crystal; symmetry; case; functional; volume [Å³ per atom]; measured
cubic MgZrIrCu; F4̄3m; -; r²SCAN; 16.3; -
2H-Si; -; -0.75% biaxial strain in the (0001) plane; GGA-PBEsol; 19.8; unstrained Si (Fd-3m): volume = 20.02 Å³/atom (300 K, diffraction)
cubic LiZnP; F4̄3m; -; PET-OMat-S+D3(BJ) (machine-learned potential); 15.0; volume = 16.08 Å³/atom (diffraction)
orthorhombic Zr₄RuCu; Cmmm; -; GGA-PBEsol; 18.6; -
cubic Ba₂AuCu; Fm3̄m; -; SCAN; 31.1; -
tetragonal LaCuAl₆; P4/mmm; -; GGA-PBEsol; 18.9; -
RhCo3Al4; P4/mmm; -; vdW-DF2; 12.9; -
orthorhombic PbGe₃O₈; Cmmm; -; r²SCAN; 10.4; -
GeF4; I-43m; at 6 GPa; vdW-DF-cx; 12.8; GeF4 (I-43m) at ambient pressure: volume = 16.50 Å³/atom (diffraction)
monoclinic Ca₂PdSn₃; Cm; -; GGA-PBEsol; 24.7; -
trigonal Sn₃GeS₂Se₆; P3m1; -0.8% biaxial strain in the (0001) plane; MACE-MPA-0+D3(BJ) (machine-learned potential); 23.7; -
orthorhombic Ti₄Bi₂Sb₅As; Amm2; -1.2% biaxial strain in the (010) plane; PET-OMat-S (machine-learned potential); 21.7; -
orthorhombic HfTiNb₆; Cmmm; -; r²SCAN; 18.3; -
trigonal InSnSb; P3m1; -0.75% uniaxial strain along [0001]; rev-vdW-DF2; 29.8; -
antiperovskite Sr₃PbO; -; -1% biaxial strain in the (110) plane; r²SCAN; 27.2; unstrained Sr3PbO (Pm-3m): volume = 27.32 Å³/atom (diffraction)
rhombohedral La₂SnSe; R3̄m; -; GGA-PBEsol; 30.7; -
Y3Mg2Al; P4/mmm; -; r²SCAN; 26.2; -
Li2AcBSe3S; Cm; -; r2SCAN+D3(BJ)-ATM+SOC; 20.8; -
monoclinic Ca₅As₇P; Cm; -; GGA-PBEsol; 24.2; -
Sc2InAlN4; Pm; -2% uniaxial strain along [010]; GGA-PBEsol; 13.3; -
Ta3TiMo2; P4/mmm; -; HSE; 16.9; -
tetragonal Ti₂HfBi; P4/mmm; -; GGA-PBEsol; 19.5; -
zinc-blende GaAs; -; +1.5% uniaxial strain along [001]; Tersoff (force field); 22.7; unstrained GaAs (F-43m): volume = 22.59 Å³/atom (diffraction)
triclinic ZrTaW₈; P1̄; -; PET-MAD-S 1.6 (machine-learned potential); 16.6; -